Calculations on Co2Pd3As (C2/m) with PBE yield a volume of 14.0 Å³ per atom.
With PBE, we obtain for Ga3PBi2 (Imm2) a volume of 28.7 Å³ per atom.
With PBE, we obtain for Ta2VSi6 (C222) a volume of 14.2 Å³ per atom.
Calculations on Cu4OS (P-43m) (-2% uniaxial strain along [111]) with PET-OMAD-S+D3(BJ) (machine-learned potential) yield a volume of 15.1 Å³ per atom.
Calculations on AlB5N6 (R3) (at 2 GPa) with CHGNet 0.3.0 (machine-learned potential) yield a volume of 6.6 Å³ per atom.
With WC, we obtain for ZnIn6SiN8 (Pm) a volume of 14.7 Å³ per atom.
With PET-OMAD-S (machine-learned potential), we obtain for PtNiGeSi (Pm) (at 2.5 GPa) a volume of 13.8 Å³ per atom.
Calculations on CsAlSiO4 (Pnc2) with LDA yield a volume of 15.3 Å³ per atom. Experimentally, CsAlSiO4 (Pna21) has a volume of 16.22 Å³/atom (diffraction).
With revPBE, we obtain for BaSrTi2O6 (P4/mmm) (+2.4% biaxial strain in the (100) plane) a volume of 13.2 Å³ per atom.
With GFN1-xTB (tight binding), we obtain for InAlPAs (R3m) (+2% biaxial strain in the (0001) plane) a volume of 24.2 Å³ per atom.
Calculations on HfMoN2 (P4/mmm) with SevenNet-0 (machine-learned potential) yield a volume of 11.0 Å³ per atom.
Calculations on GeSi2N4 (Pm) (+3% biaxial strain in the (001) plane) with PET-MAD-S 1.6 (machine-learned potential) yield a volume of 11.4 Å³ per atom.
Calculations on CrAlB3 (Cm) with PBE yield a volume of 9.2 Å³ per atom.
With LDA, we obtain for Si8Ge7C (F-43m) a volume of 19.0 Å³ per atom.
Calculations on In2TeSe (R3m) with PET-OMAD-S+D3(BJ) (machine-learned potential) yield a volume of 30.0 Å³ per atom.
Calculations on Ti2Ge (Fd-3m) with PET-OMAD-S (machine-learned potential) yield a volume of 17.5 Å³ per atom.
Calculations on Li2AgGe (R-3m) (at 1.5 GPa) with r2SCAN yield a volume of 14.8 Å³ per atom. Experiment gives Li2AgGe (R-3m) at ambient pressure a volume of 15.20 Å³/atom (150 K, diffraction).
With LDA, we obtain for PbTe (Fm-3m) a volume of 32.5 Å³ per atom. As measured, it has a volume of 29.18 Å³/atom (diffraction).
Calculations on TiMoSi4 (Amm2) (+0.8% uniaxial strain along [100]) with PBEsol yield a volume of 13.8 Å³ per atom.
Calculations on CoAg (R-3m) with PBEsol yield a volume of 13.7 Å³ per atom.
Calculations on GeSi9C2 (Cm) (-1.5% biaxial strain in the (010) plane) with PET-OMAD-S (machine-learned potential) yield a volume of 16.1 Å³ per atom.
With PET-OMAD-S (machine-learned potential), we obtain for NaSn2As2 (R-3m) (at 3 GPa) a volume of 23.6 Å³ per atom. Experimentally, NaSn2As2 (R-3m) at ambient pressure has a volume of 25.55 Å³/atom (diffraction).
Calculations on Ni2GeSi (Pmc2_1) (+2.4% biaxial strain in the (001) plane) with PBEsol yield a volume of 12.8 Å³ per atom.
Calculations on InAl2N3 (P3m1) (+1% uniaxial strain along [11-20]) with PET-OMat-S (machine-learned potential) yield a volume of 12.4 Å³ per atom.